First-principles data

| Crystal | Space group | Case | Theory | Remark | Heat of formation [eV per atom] | experiment |
|---|---|---|---|---|---|---|
| AuIn3 | P63/mmc | - | SevenNet-0 (machine-learned potential) | - | -0.07 | - |
| rhombohedral LaCuO3 (lanthanum copper oxide) | R-3c | - | PBEsol | - | -2.06 | - |
| tetragonal Mn5CdS (manganese cadmium sulfide) | P4/mmm | - | r²SCAN | doubtful: it includes the strain energy of another functional's geometry | 0.05 | - |
| Li2MnCl4 | Fmmm | - | LDA | doubtful: it includes the strain energy of another functional's geometry | -1.55 | - |
| monoclinic ScLuTa2O8 (scandium lutetium tantalum oxide) | P2 | - | PBEsol | doubtful: it includes the strain energy of another functional's geometry | -3.33 | - |
| orthorhombic ZrTaSi2 (zirconium tantalum silicide) | Pmc21 | - | revTPSS | doubtful: it includes the strain energy of another functional's geometry | -0.78 | - |
| Sn2SeTe3 | Pm | - | r²SCAN | - | -0.19 | - |
| MgCdZn2O4 | P3m1 | P3m1 order with 10% unlike pairs | PBEsol | - | -1.65 | - |
| hexagonal Co4GeSi | P-6m2 | - | PBE | - | -0.21 | - |
| tetragonal Ta-Ru-Co-Al compound TaRuCoAl | P4mm | - | PET-OMat-S (machine-learned potential) | - | -0.50 | - |
| orthorhombic Fe-Co-Ni compound Fe5Co4Ni | Cmmm | - | PBEsol | - | 0.00 | - |
| monoclinic HfSiO4 | P2 | - | MACE-MPA-0 (machine-learned potential) | - | -3.21 | HfSiO4 (I41/amd): formation enthalpy -2050 kJ/mol (powder, 298 K, drop solution calorimetry) |
| rhombohedral In3GaP4 (indium gallium phosphide) | R3m | - | PBEsol | - | -0.23 | - |
| trigonal Pb4Ta2O9 (lead tantalum oxide) | P-3m1 | - | MACE-MPA-0 (machine-learned potential) | - | -2.04 | - |
| LiCrNbO4 | P4322 | - | PBEsol | - | -2.19 | - |
| orthorhombic Sn2GeSiO8 | Cmm2 | - | MACE-MPA-0 (machine-learned potential) | - | -1.98 | - |